Computed values

We ran PET-OMat-S (machine-learned potential) on Ta2W3Co4 [P-3m1] and found that its volume is 14.4 Å³/atom.

We ran SG4 on ZrTa2Al4 [I4/mmm] and found that its volume is 17.3 Å³/atom.

We ran HSE06 hybrid DFT on PdIn5 [P4/mmm] and found that its volume is 25.3 Å³/atom.

We ran GGA-PBEsol on SrPdSn4 [Cmcm] and found that its volume is 25.2 Å³/atom.

When SnGe5SeTe5 [Cm] (uniaxially strained by -3% along [001]) is calculated with GGA-PBEsol, the volume is 25.9 Å³/atom.

When Bi2SSeTe [Pm] is calculated with PET-OMat-S+D3(BJ) (machine-learned potential), the volume is 29.2 Å³/atom.

We ran r2SCAN meta-GGA on stibivanite (Sb2VO5) [C2/c] (spin polarization neglected) and found that its volume is 14.7 Å³/atom. When Sb2VO5 (C2/c) is measured, the volume is 14.76 Å³/atom (diffraction).

We ran GGA-PBEsol on NaSnH [P2_1/m] and found that its volume is 20.9 Å³/atom.